GaAl₃N₃P (Cm), biaxial ε_∥ = -1.5%, (010) plane by DFT-PBEsol → density of electronic states g(E) within roughly 0.2 eV on either side of the Fermi level 0.022 states/eV per atom, E_strained − E_unstrained 4.689 meV per atom, average in-plane normal stress (+ tensile, − compressive) -4.044 GPa
Cu₂Co₂PtNi (P4/mmm), biaxial ε_∥ = +1%, (001) plane by DFT-PBEsol → density of electronic states g(E) within roughly 0.2 eV on either side of the Fermi level 1.144 states/eV per atom, spin polarisation of the electronic states near the Fermi level -69.21 %, highest spin moment of any atom 1.716 μB, E_strained − E_unstrained 1.619 meV per atom, average in-plane normal stress (+ tensile, − compressive) 1.998 GPa
Pt₄Pd₃Al (I4/mmm) by r²SCAN+D3(BJ)-ATM+SOC → density of electronic states g(E) within roughly 0.2 eV on either side of the Fermi level 1.011 states/eV per atom
RhCu7 (Fm-3m) by hybrid DFT (HSE06) → density of electronic states g(E) within roughly 0.2 eV on either side of the Fermi level 0.309 states/eV per atom
SrRhP (P6₃/mmc) by HISS+SOC → density of electronic states g(E) within roughly 0.2 eV on either side of the Fermi level 0.775 states/eV per atom
Ni₂AgSb (Fm3̄m) by SCAN → density of electronic states g(E) within roughly 0.2 eV on either side of the Fermi level 0.510 states/eV per atom, mean carrier speed at the Fermi energy 6.338 10⁵ m/s
LaIrAl₆ (P4/mmm) by DFT-PBEsol → density of electronic states g(E) within roughly 0.2 eV on either side of the Fermi level 0.362 states/eV per atom, polycrystalline shear modulus in the Voigt-Reuss-Hill approximation 52.92 GPa, E_VRH 134.2 GPa, elastic stiffness coefficient c11 170.0 GPa, elastic stiffness coefficient c12 55.27 GPa, elastic stiffness coefficient c13 64.74 GPa
Zr₂Ti₂GeSi (P4mm), biaxial ε_∥ = +2%, (001) plane by hybrid DFT (HSE06) → density of electronic states g(E) within roughly 0.2 eV on either side of the Fermi level 0.611 states/eV per atom, E_strained − E_unstrained 9.102 meV per atom, average in-plane normal stress (+ tensile, − compressive) 4.194 GPa
Sn₂PbSi₅ (P4̄2m), -2.25% uniaxial deformation along [001] by DFT (LDA) → density of electronic states g(E) within roughly 0.2 eV on either side of the Fermi level 0.016 states/eV per atom, E_strained − E_unstrained 3.297 meV per atom, σ (uniaxial, tension positive) -1.835 GPa
LaNi2Ge (R-3m) by hybrid DFT (HSE06) (remark: doubtful: the average over energy may be far from the value at the Fermi level itself, and can even change the other way) → density of electronic states g(E) within roughly 0.2 eV on either side of the Fermi level 0.490 states/eV per atom
Sc₃Pd₂Zn (P4/mmm) by DFT-PBEsol (remark: doubtful: the average over energy may be far from the value at the Fermi level itself, and can even change the other way) → density of electronic states g(E) within roughly 0.2 eV on either side of the Fermi level 0.639 states/eV per atom
TaAuPtNi (I4̄m2), using the TaIrPtNi cell parameters by DFT (r2SCAN) → density of electronic states g(E) within roughly 0.2 eV on either side of the Fermi level 0.857 states/eV per atom, mean carrier speed at the Fermi energy 2.190 10⁵ m/s, highest spin moment of any atom 0.000 μB, Drude ħω_p (rms average over x, y and z) 3.167 eV, intraband plasma energy for polarisation parallel to the basal plane 3.369 eV, Drude plasma energy ħω_p along the c axis 2.717 eV
PtAl4Si (R-3m) by DFT (r2SCAN) → density of electronic states g(E) within roughly 0.2 eV on either side of the Fermi level 0.283 states/eV per atom
MgPd₂Cu (Fm3̄m) by HSE03 → density of electronic states g(E) within roughly 0.2 eV on either side of the Fermi level 0.135 states/eV per atom
Au3In (Pmmn), -1% uniaxial strain along [001] by DFT (r2SCAN) → density of electronic states g(E) within roughly 0.2 eV on either side of the Fermi level 0.298 states/eV per atom
hexagonal WC, +2.4% strain along the [0001] axis, no transverse cell relaxation by optPBE-vdW → density of electronic states g(E) within roughly 0.2 eV on either side of the Fermi level 0.137 states/eV per atom, E_strained − E_unstrained 16.54 meV per atom, σ (uniaxial, tension positive) 20.35 GPa
Ag₂MgZnAs₂ (P4̄m2) by HSE12s → density of electronic states g(E) within roughly 0.2 eV on either side of the Fermi level 0.027 states/eV per atom
BeCdGe₂Bi₄ (I4̄) by DFT-PBEsol → density of electronic states g(E) within roughly 0.2 eV on either side of the Fermi level 0.136 states/eV per atom
CaMgAl (P6̄2m) by HSEsol (remark: doubtful) → density of electronic states g(E) within roughly 0.2 eV on either side of the Fermi level 0.447 states/eV per atom
Zr3RuCd2 (P4/mmm), on the lattice of Ti3RuCd2 by PBEsol+SOC → density of electronic states g(E) within roughly 0.2 eV on either side of the Fermi level 0.855 states/eV per atom
Nb₅Cu (P4/mmm) by TM → density of electronic states g(E) within roughly 0.2 eV on either side of the Fermi level 1.002 states/eV per atom
HfRuCuSi₂ (I4̄m2) by AM05 → density of electronic states g(E) within roughly 0.2 eV on either side of the Fermi level 0.649 states/eV per atom
La2PdSi3 (Pmm2), +3% biaxial strain in the (001) plane by TASK → density of electronic states g(E) within roughly 0.2 eV on either side of the Fermi level 0.310 states/eV per atom
γ′-Ni₃Al (Pm3̄m), biaxial ε_∥ = +0.8%, (001) plane by r²SCAN+rVV10 → density of electronic states g(E) within roughly 0.2 eV on either side of the Fermi level 0.550 states/eV per atom, mean carrier speed at the Fermi energy 3.164 10⁵ m/s, spin polarisation of the electronic states near the Fermi level -62.18 %, highest spin moment of any atom 0.355 μB, E_strained − E_unstrained 1.053 meV per atom, average in-plane normal stress (+ tensile, − compressive) 1.848 GPa [observed: unstrained Ni3Al (cubic Cu3Au type (L1_2), Pm-3m): ordered moment = 0.075 μB (for Ni, magnetisation)]